First-principles data

Formula  Symmetry  Case  observed  Method  Calculated electronic band gap [eV]
CdHgS2  P3m1  at 6 GPa  -  DFT-LDA  0.23
CdTe (cadmium telluride)  -  -  band gap 1.43 eV (zincblende, 298 K)  GGA-PBE  0.74
KYO2  R-3m  on the lattice of KLaO2  -  PBE0  5.50
GaP (gallium phosphide)  -  -  band gap 2.25 eV (p-type)  DFT-LDA  1.44
AlBAs2  R3m  at 20 GPa  -  TPSS  0.00
CuAu-ordered GaP0.5As0.5  P-4m2  -  GaP0.5As0.5 (alloy, F-43m): band gap 2.0 eV (300 K)  PBE+D3  0.90
Föppl-structure lithium peroxide  -  at 4.5 GPa  LiO (P63/mmc) at ambient pressure: optical gap 3.0 eV (powder, 295 K, UV/Vis diffuse reflectance)  GW (G0W0 from PBE)  5.42
B1 cesium fluoride  -  -  band gap 9.9 eV  r²SCAN  6.18
HfRh3  Pm-3m  -3.6% biaxial strain in the (001) plane, other dimensions held  unstrained HfRh3 (Cu3Au type, Pm-3m): band gap 0 eV (a metal, no gap)  GGA-PBE  0.00
Cs2GeH6  Fm-3m  -  -  HSE06@PBE  2.49
LaY3As4  Pm-3m  -  -  GGA-PBEsol  0.00
NiPtAl  I4mm  -  -  r²SCAN  0.00